DFT results

DFT (LDA) predicts that Ti4W3IrSi8 (space group No. 6) (under 4 GPa) has a DOS near E_F (about ±0.4 eV) of 0.613 states/eV per atom. PET-OMAD-S (machine-learned potential) gives YTlBr4 (space group No. 65) (+2.25% [001] uniaxial strain) a strain-induced change in total energy of 1.433 meV atom⁻¹ and a uniaxial tensile stress (negative in compression) of 0.545 GPa. DFT-PBE gives trigonal K3NaCr2O8 (-3% [0001] uniaxial strain) a volume per atom of 16.4 Å³ per atom. In the lab, unstrained K3NaCr2O8 (P-3m1) shows a volume of 15.96 Å³/atom (diffraction). DFT (LDA) predicts that PbTi2SnO6 (space group No. 123) has a theoretical direct gap E_g,dir of 1.224 eV. optB86b-vdW predicts that PtPdSn2 (space group P-3m1) has a volume per atom of 20.3 Å³ per atom. DFT (LDA) gives SnSi7C4 (space group P3m1) a DOS near E_F (about ±0.4 eV) of 0.215 states/eV per atom. DFT-r2SCAN gives HfTa3O8 (space group No. 148) (under 1.5 GPa) a DOS near E_F (about ±0.4 eV) of 0.622 states/eV per atom. DFT-PBE predicts that Mg2SnGeO6 (space group R3) (remark: doubtful) has a hole conductivity effective mass (directional harmonic mean) of 2.248 m_0. DFT-PBE gives a two-dimensional (2D) nanosheet of GaS an average nearest-neighbor distance of 2.372 Å, a thickness excluding van der Waals radii of 4.670 Å, a length of lattice vector a of 3.643 Å and a S-site bond length averaged over the 3 nearest neighbours of 2.372 Å. HSE06+D4 predicts that delafossite AgInO2 (space group R-3m) (-2.4% biaxial strain in the (10-10) plane) has a theoretical electronic band gap of 1.73 eV. Experiment gives unstrained AgInO2 (α, delafossite, R-3m) a band gap of 1.9 eV. DFT-PBEsol predicts that RuPtNi2Ge4 (space group No. 6) (ε_biax = +2.4% in the (001) plane) has a theoretical electronic band gap of 0.00 eV. PET-OMat-S (machine-learned potential) predicts that Cs3NbAl2Ge3 (space group P-62m) has a lowest optical-branch frequency at the BZ center (negative for an imaginary mode) of 51.06 cm^-1. DFT-PBE predicts that Nd4Fe3B6 (space group No. 166) has a length of lattice vector a of 5.398 Å and a c-axis length of 22.66 Å. DFT-PBE gives YScGaN3 (space group No. 156) (ε_biax = -3% in the (0001) plane) an out-of-plane strain normal to (0001) of 1.467 %. PET-OMat-S (machine-learned potential) gives Sn4SeTe3 (space group No. 123) (ε_biax = -3% in the (001) plane) a volume per atom of 29.9 Å³ per atom. DFT-r2SCAN predicts that ScOCl (space group No. 129) has an ε_s of 53.1. DFT (LDA) gives TiVO4 (space group P21/c) a net magnetization of 0.16 μB per atom. DFT-r2SCAN predicts that SnZnPF (space group No. 123) (remark: doubtful) has an average electron speed at the Fermi level of 8.319 10⁵ m/s. MACE-MPA-0+D3(BJ) (machine-learned potential) gives a sheet of Cr2I2ClBr3 (-0.5% biaxial strain in its plane) a strain-induced change in total energy of 0.321 meV atom⁻¹ and a mean in-plane stress (σ_xx + σ_yy)/2 (negative in compression) of -0.230 N/m. WC predicts that alpha-LiGaO2 has a theoretical electronic band gap of 3.97 eV. Experimentally, LiGaO2 (Pna21) has a band gap of 5.6 eV (powder, optical band gap). revTPSS predicts that NaLiTaNbO6 (space group R3) has a hole conductivity effective mass (directional harmonic mean) of 2.582 m_0. rev-vdW-DF2 gives SnO (space group Cmc21) an effective mass of electrons of 0.29 m_0. DFT-r2SCAN predicts that wurtzite GaN (space group No. 186) has a volume per atom of 11.4 Å³ per atom. Experiment gives GaN (P63mc) a volume of 11.52 Å³/atom (diffraction). DFT-PBEsol gives MgPtTiO4 (space group Imma) (-2% uniaxial strain along [001]) a volume per atom of 11.8 Å³ per atom. PBE+D2 gives Mo2S3Se (space group P3m1) (-2% uniaxial strain along [0001]) a theoretical electronic band gap of 0.57 eV. When Mo2S3Se (alloy, P63/mmc) is measured, the optical gap is 1.79 eV (1 layer, photoluminescence). SevenNet-0 (machine-learned potential) predicts that BaLaZr2O6 (space group No. 225) has an arithmetic mean of the Voigt and Reuss shear moduli of 60.45 GPa, a Young's modulus E in the Hill approximation of 159.4 GPa, a single-crystal elastic constant C11 of 274.5 GPa, a single-crystal elastic constant C12 of 82.25 GPa, a single-crystal elastic constant C44 of 43.92 GPa and a polycrystalline Poisson's ratio ν (Hill average) of 0.318. PBEsol+SOC gives a two-dimensional (2D) nanosheet of HfSSe an electron affinity of 5.22 eV. DFT-PBE predicts that Ru3Ir (space group No. 25) has a DOS near E_F (about ±0.2 eV) of 0.858 states/eV per atom. DFT-PBE predicts that PtPdGe2 (space group No. 26) (+1% [001] uniaxial strain) has a DOS near E_F (about ±0.2 eV) of 0.274 states/eV per atom. DFT-PBE gives Au2ClBr (space group No. 109) a ΔE_f of -0.21 eV/atom. HSE06@PBE gives a two-dimensional (2D) nanosheet of LaYGeI2 (-1.5% equibiaxial in-plane strain) a theoretical direct gap E_g,dir of 0.871 eV. DFT-HSE06 gives PbCdSe2 (space group No. 166) a theoretical electronic band gap of 1.02 eV.